PBE gives Be$_2$Mg$_5$B$_{12}$ (R$\bar{3}$m, rhombohedral) a density of 2.59 g/cc, a decomposition energy (negative if stable) of 26 meV/atom, a cohesive energy of the solid of 4.83 eV per atom and an electronic density of states at the Fermi level N(E$_F$) of 0.21 per eV per atom.
r2SCAN gives BaPd2Ag2In (Cmmm) a G of 27 GPa and an elastic modulus (E) of 71 GPa.
DD-r2SCANH with spin-orbit coupling gives CdSr$_2$P$_2$ (Cmc2$_1$, orthorhombic) a DD-r2SCANH minimum direct gap minus fundamental gap of 0.00 eV.
r2SCAN gives BaSi2 (P6/mmm) a volume per atom of 25 Å3/atom. As measured, it has a volume of 26.87 Å³/atom (diffraction).
r2SCAN+U predicts that CrMgRb$_2$F$_6$ (P4/mmm, tetragonal) has a density of 4.22 g/cc and a decomposition energy (negative if stable) of 38 meV/atom.
PBE predicts that Zr$_2$S$_3$ (P6$_3$22, hexagonal) has a density of 4.38 g/cc, a decomposition energy (negative if stable) of 50 meV/atom, a cohesive energy of the solid of 5.92 eV per atom and an electronic density of states at the Fermi level N(E$_F$) of 0.62 per eV per atom. Experiment gives Zr2S3 (cubic) a density of 4.29 g/cm³ (theoretical density).
r2SCAN predicts that FeCuKS$_2$ (Cm, monoclinic) has a density of 3.81 g/cc, a decomposition energy (negative if stable) of 4 meV/atom and a cohesive energy of the solid of 3.89 eV per atom.
r2SCAN+rVV10 predicts that ZrHgTeO$_6$ (P4$_2$nm, tetragonal) has a net spin moment of 0.0 μ_B/atom.